Computed values

- LuTaN2O (space group P21/c): DFT-PBEsol density 10.93 g/cm3, nearest-neighbor distance averaged over all atoms 2.047 angstrom, lattice constant a 5.750 angstrom, cell parameter along the b axis 5.549 angstrom, cell parameter along the c axis 7.616 angstrom, conventional unit-cell parameter β 90.29 deg
- Cr3Si-type Mo3Al, -2% strain applied along the [111] axis: MACE-MPA-0 (machine-learned potential) E_strained − E_unstrained 4.590 meV/atom, stress along the uniaxial loading direction (positive for tension) -4.908 GPa
- LaFe2Ga (space group P63/mmc): DFT-PBEsol (remark: doubtful: two programs disagree under PBEsol) magnetization M 0.49 μ_B/atom
- Mg6GaAl (space group P4/mmm, no. 123): DFT-HSE06 (remark: doubtful: it includes the strain energy of another functional's geometry) enthalpy of formation -0.04 eV/atom
- MgZn2O3 (space group P-3m1, no. 164), +0.8% isotropic strain within the (0001) plane: DFT-r2SCAN V/N 9.7 A^3/atom
- Ta3NbN4 (space group Imm2, no. 44), +1% biaxial (010) strain at constant perpendicular cell length: PET-OMat-S (machine-learned potential) E_strained − E_unstrained 5.632 meV/atom, average in-plane stress (tensile positive) 7.934 GPa
- Ni8B3C (space group P422), -1.2% biaxial strain in the (110) plane: DFT-PBEsol density of states N(E) averaged over approximately EF ± 0.4 eV 0.628 states/eV per atom, E_strained − E_unstrained 3.642 meV/atom, average in-plane stress (tensile positive) -5.880 GPa
- HgGeZn2Te4 (space group C2/m, no. 12): N12 (remark: doubtful: it includes the strain energy of another functional's geometry) enthalpy of formation -0.06 eV/atom
- Pt2Al (space group Pmma), -1% biaxial strain in the (100) plane: DFT-r2SCAN density of states N(E) averaged over approximately EF ± 0.4 eV 0.232 states/eV per atom, E_strained − E_unstrained 3.644 meV/atom, average in-plane stress (tensile positive) -4.019 GPa
- Mg2SnSe4 (space group Fd-3m), +0.8% biaxial strain in the (001) plane: PET-OMAD-S+D3(BJ) (machine-learned potential) V/N 23.7 A^3/atom
- Fe2AuCo2NiGa2 (space group P-4m2, no. 115): AM05+SOC magnetization M 0.97 μ_B/atom
- InGa3AlSb5 (space group Cm, no. 8), uniaxial strain ∥ [1-100]: +3%, transverse dimensions constant: DFT-r2SCAN nearest-neighbor distance averaged over all atoms 2.690 angstrom, smallest first-neighbour distance of indium 2.787 angstrom, maximum distance from In to its first-shell neighbors 2.841 angstrom
- Ti8N (space group P4_2/mnm, no. 136): DFT-r2SCAN V/N 15.8 A^3/atom
- B2AsN (space group P-4m2): DFT-r2SCAN electron effective mass m* 0.35 m_e
- Ta2O5 (space group C2/m, no. 12): DFT-PBEsol V/N 17.9 A^3/atom [experiment: Ta2O5 (Pmmm): volume 12.73 Å³/atom (diffraction)]
- NbFe4Rh (space group F-43m), spins parallel: SCAN+rVV10 magnetization M 1.61 μ_B/atom
- MoNb2Si3Ge3 (space group C2, no. 5): DFT-PBEsol enthalpy of formation -0.47 eV/atom
- V2Cr4C3N3 (space group P3m1): PET-OMat-S (machine-learned potential) lowest zone-center optical phonon frequency (negative if imaginary) 119.6 1/cm
- GaAl5P5As (space group P3m1, no. 156), -1.2% isotropic strain within the (0001) plane: DFT-r2SCAN V/N 20.5 A^3/atom
- Ta6WPd (space group I4/mmm, no. 139): SevenNet-0 (machine-learned potential) lowest zone-center optical phonon frequency (negative if imaginary) 31.41 1/cm
- Fe6CN2 (space group P-31m, no. 162), at 15 GPa: optB86b-vdW magnetization M 0.80 μ_B/atom
- C26H26Br2N2S3 (space group P-1, no. 2): MS0 electron effective mass m* 1.94 m_e
- InGaSe2 (space group Imma, no. 74): PET-OMat-S (machine-learned potential) frequency of the highest optical mode at Γ in the computed cell 153.7 1/cm, total energy with respect to the P4/mmm-ordered phase -11.77 meV/atom
- Al6AsSb5 (space group Pmm2, no. 25): DFT-r2SCAN enthalpy of formation -0.30 eV/atom